Compound  Symmetry  System  Theory  Remark  Result  experiment
cubic BaFeO$_{3}$  Pm$\bar{3}$m  manganese substitutional on iron, 1-in-7 replacement  r2SCAN meta-GGA  doubtful: the cells may differ in a second way, such as a distortion that only some of them made, so their differences needn't come from the stated change  lattice parameter along the a axis 3.953 Å; relative change in mean atomic volume 1.028 %  -
Sr$_{7}$Au$_{3}$  P6$_{3}$mc  -  r2SCAN meta-GGA  -  lattice parameter along the a axis 11.09 Å; cell length c 7.237 Å  a = 11.07, c = 7.161 Å (diffraction)
AuCu$_{5}$Sn$_{4}$  P1  -  r2SCAN meta-GGA  -  lattice parameter along the a axis 4.117 Å; lattice parameter b 5.304 Å; cell length c 8.237 Å  -
MoNiAs  P$\bar{6}$2m  lead substitutional on arsenic (3-fold site), 1-in-9 replacement  r2SCAN meta-GGA  -  lattice parameter along the a axis 6.025 Å; cell length c 3.935 Å; average distance from the dopant site to its 3 nearest neighbors 2.483 Å; relative change in mean atomic volume 2.895 %  -